First-principles data

stannite-type Cu2CdSiTe4, -2.4% biaxial strain in the (110) plane by r2SCAN -> volume 27.2 Å³/atom
IrRuZnGa (space group F-43m) by r2SCAN -> volume 13.6 Å³/atom
Mg2Ti2Ir2InAl (space group P-4m2), +1% biaxial strain in the (001) plane by HSE06 -> volume 15.7 Å³/atom
chalcopyrite MgSiP2 (space group I-42d), -4.5% uniaxial strain along [110] by PET-OMat-S (machine-learned potential) -> volume 20.9 Å³/atom [experiment: unstrained MgSiP2 (I-42d): volume = 20.65 Å³/atom (diffraction)]